compound, symmetry, case, functional, remark, result, experiment
trigonal AlBaGeH, "P3m1, #156", -, r2SCAN+rVV10, -, volume 21.2 Å³ per atom, "volume = 21.32 Å³/atom (300 K, diffraction)"
CdZn3Se4, P-43m, Li on Cd's site, "r2SCAN, against HSE06's band edges", -, "defect's acceptor level, above the valence-band top 0.16 eV; defect's deepest level, from the nearer band edge 0.16 eV", -
orthorhombic Os2CeB2, "Fddd, #70", -, r2SCAN+rVV10, -, formation energy -0.50 eV per atom, -
cubic TlLa3O(111) surface, "Pm-3m, #221", -, r2SCAN+rVV10, -, work function 3.26 eV, -
tetragonal La2AsSe, "P4/mmm, #123", -, r2SCAN+rVV10, -, magnetic moment 0.00 μB per atom, -
tetragonal AlZn3, "I4/mmm, #139", -, r2SCAN+rVV10, -, volume 14.7 Å³ per atom, -
cubic Cu26Rh, "Fm-3m, #225", -, r2SCAN, -, volume 11.6 Å³ per atom, -
Heusler AlHfCu2(221) surface, -, -, r2SCAN+rVV10, -, work function 3.93 eV, -
tetragonal Mo2B, I4/mcm, (101) surface, r2SCAN+rVV10, -, surface energy 3.55 J/m², -
orthorhombic Os2LaB2, "Fddd, #70", -, r2SCAN+rVV10, -, magnetic moment 0.00 μB per atom, -
Zn16TeS15, I-43m, -, r2SCAN, -, formation energy -0.94 eV per atom, -
rhombohedral CuSr2O2Cl(0001) surface, "R-3m, #166", -, r2SCAN+rVV10, -, surface energy 0.68 J/m², -
tetragonal CoCa15S16, "I4/mmm, #139", -, r2SCAN, -, Debye mean of the sound speeds 4.40 km/s; highest sound speed in any direction 7.16 km/s; lowest sound speed in any direction 3.65 km/s; acoustic impedance of a polycrystal 18.0 MRayl; least lattice thermal conductivity at 300 K by Cahill's model 0.89 W/(m K), -
Na7Lu8PtS16, P1, -, HSE06, -, largest atomic moment 0.49 μB; magnetisation 0.00 T; lead of parallel spins over the best other order -3 meV per magnetic atom, -
cubic Si31Bi, "I-43m, #217", -, r2SCAN, -, calculated band gap 0.00 eV, -
tetragonal Ir2CaGe2, "I4/mmm, #139", -, r2SCAN+rVV10, -, calculated band gap 0.00 eV, -
rhombohedral AuBa2O2I, "R-3m, #166", -, r2SCAN+rVV10, -, magnetic moment 0.00 μB per atom, -
monoclinic Zr2ON2, "C2/m, #12", carbon on the nitrogen site, "the study of a defect (r2SCAN, against HSE06's band edges)", -, "peak energy of the acceptor's emission 0.93 eV; defect's formation energy in mid-gap, under the growth that favours it 3.00 eV", -
tetragonal AlPa3(110) surface, "I4/mmm, #139", -, r2SCAN+rVV10, -, surface energy 2.02 J/m², -
SrRhSn2, Cmcm, -, r2SCAN+rVV10, -, magnetic moment 0.00 μB per atom, -
cubic In2IrLi(331) surface, "Fm-3m, #225", -, r2SCAN, -, surface energy 1.00 J/m², -
cubic ZnCu2Hf(111) surface, "Fm-3m, #225", -, r2SCAN+rVV10, perhaps lowered by a distortion, surface energy 2.24 J/m², -
cubic HfSi31, "I-43m, #217", -, HSE06, -, volume 20.6 Å³ per atom, -
cubic AlSi31, "I-43m, #217", -, r2SCAN, -, magnetic moment 0.00 μB per atom, -
rhombohedral AgSr2O2Br, "R-3m, #166", -, r2SCAN+rVV10, -, magnetic moment 0.00 μB per atom, -
cubic Ga27GeAs26, "F-43m, #216", -, r2SCAN, -, bulk modulus 72 GPa, -
CaRhSn2, Cmcm, (010) surface, r2SCAN+rVV10, -, surface energy 0.88 J/m², -
rhombohedral AuSr2O2Br, "R-3m, #166", -, r2SCAN+rVV10, -, formation energy -2.23 eV per atom, -
tetragonal Ga2Mg2Ce(001) surface, "P4/mmm, #123", -, r2SCAN, -, surface energy 1.20 J/m², -
cubic Zn16SbS15, "I-43m, #217", -, r2SCAN, -, density 4.26 g/cm³; energy above competing phases 55 meV/atom; cohesive energy 3.07 eV/atom; states at Fermi level 0.24 per eV per atom, -
cubic Ga27As26Se, "F-43m, #216", -, r2SCAN, -, shear modulus 37 GPa; Young's modulus 95 GPa, -
orthorhombic OsMo2B2, "Pnnm, #58", -, r2SCAN+rVV10, -, density 12.15 g/cm³; energy above competing phases 53 meV/atom; cohesive energy 7.02 eV/atom; states at Fermi level 0.56 per eV per atom, -